We ran HSE06@PBE on the (001) surface of scheelite-type CaMoO4 (I41/a) (11.3 Å film) and found that its calculated minimum direct energy gap is 5.193 eV. As measured, bulk CaMoO4 (tetragonal scheelite, I41/a) has a band gap of 3.79 eV (powder, UV-vis diffuse reflectance).
When tetragonal CsKPdH4 (I-4m2) is calculated with r2SCAN+D3(BJ)-ATM, the calculated minimum direct energy gap is 2.902 eV.
We ran hybrid DFT (HSE06) on orthorhombic CaAgSb (Pnma) and found that its calculated minimum direct energy gap is 0.784 eV.
We ran GW (G0W0 from r2SCAN) on B1 gallium nitride and found that its calculated minimum direct energy gap is 4.016 eV. As measured, GaN (P63mc) has a band gap of 3.39 eV (bulk).